Q: What does r2SCANh give for orthorhombic silicon diselenide?
A: The average volume per atom is 31 A^3/atom.
Experimentally, SiSe2 (Ibam) has a volume of 28.28 Å³/atom (diffraction).

Task: estimate the PBE0 result for AgAsSe2 (space group R-3m) (on the r2SCAN structure).
Answer: calculated lowest direct bandgap 1.74 eV
Experimentally, AgAsSe2 (rocksalt (B1), Fm-3m) has a band gap of 0.9 eV.

Q: What does AM05 give for Zn2P2S6 (space group C2/m) (remark: it relaxed far from the starting structure)?
A: The calculated electronic band gap is 2.2 eV.
In experiments on it, the band gap is 3.5 eV.

Q: What does PBE0 give for Rh2Si (space group Pnma)?
A: The Rh spin magnetic moment ms is 0.26 Bohr magnetons.

Task: estimate the PBE+D3 result for CsCl-type cesium iodide (space group Pm-3m).
Answer: cell parameter a 4.561 Å
Experimentally, CsI (Pm-3m) has a = 4.56 Å (CsCl type).

Task: estimate the r2SCAN0 result for CdI2-type iron(II) iodide.
Answer: calculated electronic band gap 4.2 eV

Task: estimate the HSE06+D3 result for chalcopyrite CdSiAs2 (space group I-42d).
Answer: ε∞ 10.4
Experiment gives it an electronic permittivity of 11.6 (in the basal plane).

Task: estimate the SCAN result for rocksalt calcium telluride (space group Fm-3m).
Answer: cell parameter a 6.377 Å
Experiment gives it a = 6.356 Å (NaCl type, 298 K).